First-principles data

mBJ predicts that W2MoO9 in Cmmm (+2.25% shear strain between [100] and [010]) (remark: doubtful) has a CBM effective mass of 0.34 m0.
PBE gives In2Sc5AlN8 in P3m1 (on the lattice of In2Ga5AlN8) a computed E_g (direct) of 1.665 eV.
PBE predicts that B3 titanium monocarbide has a computed bandgap of 0.45 eV.
PBE gives Li4Rh2HgPb in R3m, no. 160 (remark: doubtful: it includes the strain energy of another functional's geometry) a formation energy per atom of -0.26 eV/atom.
r2SCAN gives Ta3NbC4 in P-6m2 a ρ of 10.82 g/cm3, an average nearest-neighbor distance ⟨d_NN⟩ of 2.143 Å, a lattice constant a of 3.712 Å, a unit-cell edge length c of 8.795 Å and an avg. NN distance at the C site (4 neighbors) of 2.156 Å.
RPBE predicts that a freestanding sheet of AsSbSTe2 (remark: doubtful: the k-points may have missed a band edge, or a crossing of bands) has an electron affinity χ of 4.62 eV.
Experiment gives HfV2 (Fd-3m) a volume of 16.80 Å³/atom (diffraction). WC predicts that cubic Laves phase HfV2 has a V/N of 15.8 Å³ per atom.
LAK gives PF4I in P4/nmm a computed bandgap of 2.62 eV.
PBE gives ordered BeTe0.5Se0.5 in P-4m2, no. 115 a computed bandgap of 1.89 eV.
PBE predicts that MoFeGa in I4mm, no. 107 (uniaxial strain ∥ [001]: +3.6%) (remark: doubtful) has an electronic DOS in a window of about ±0.2 eV centered on the Fermi energy of 0.733 states/eV per atom and an average Fermi velocity of 3.011 10⁵ m/s.
PBEsol gives CoPdNi in P3m1 (+1.5% biaxial strain in the (11-20) plane) a V/N of 12.2 Å³ per atom.
MACE-MPA-0 (machine-learned potential) gives PtNiGeSi in P2_1/m, no. 11 (uniaxial strain ∥ [100]: +2%) a V/N of 14.6 Å³ per atom.
PBEsol predicts that GaBAs2 in R3m, no. 160 ((10-10)-plane biaxial strain: -1%) has a V/N of 17.9 Å³ per atom.
r2SCAN predicts that TiRuNi2Si8 in P2/m has a lattice constant a of 6.262 Å, a lattice constant b of 3.766 Å, a unit-cell edge length c of 7.505 Å, a ρ of 4.775 g/cm3, an average nearest-neighbor distance ⟨d_NN⟩ of 2.340 Å and an interaxial angle β in the conventional cell of 105.2 deg.
PBE gives TiVSi2 in Pmmm, no. 47 (remark: without LO-TO splitting) a top zone-centre optical mode of 427 cm⁻¹.
PET-OMat-S (machine-learned potential) gives TiPtSi in Pnma a formation energy per atom of -1.00 eV/atom.
LDA predicts that marcasite-type ruthenium diphosphide (remark: without LO-TO splitting) has a top zone-centre optical mode of 515 cm⁻¹.
Experimentally, unstrained CaF2 (Fm-3m) has a band gap of 12.0 eV (approximate value). PBE0@PBE predicts that calcium fluoride in Fm-3m, no. 225 (+1.5% [110] uniaxial strain, lateral dimensions fixed) has a computed bandgap of 10.11 eV.
PBE gives a freestanding sheet of NbWS4 (uniaxially strained in-plane by +2%, normal to a shortest lattice vector) a computed bandgap of 0.00 eV.
In the lab, unstrained Cs2SnBr3I3 (cubic, Fm-3m) shows a band gap of 1.43 eV. HSE06@PBE predicts that Cs2SnBr3I3 in R3m, no. 160 (+2% (11-20) biaxial strain, out-of-plane dimension fixed) has a computed E_g (direct) of 1.486 eV.
HSEsol predicts that Hg2Zn3SeTe4 in Imm2 (+3% biaxial strain in the (001) plane) has a computed bandgap of 0.96 eV.
PBEsol predicts that HfZrGe4Si2O16 in C2/m, no. 12 has a V/N of 9.8 Å³ per atom.
SevenNet-l3i5 (machine-learned potential) predicts that Zr4Nb2CN5 in Pm, no. 6 ((100)-plane biaxial strain: +1%) has an E_strained − E_unstrained of 2.946 meV per atom and a mean in-plane stress σ_∥ (positive = tensile) of 3.862 GPa.
r2SCAN predicts that Ni3Pb2S2 in R-3m (+2% biaxial strain in the (0001) plane, other dimensions held) has an E_strained − E_unstrained of 5.621 meV per atom and a mean in-plane stress σ_∥ (positive = tensile) of 2.610 GPa.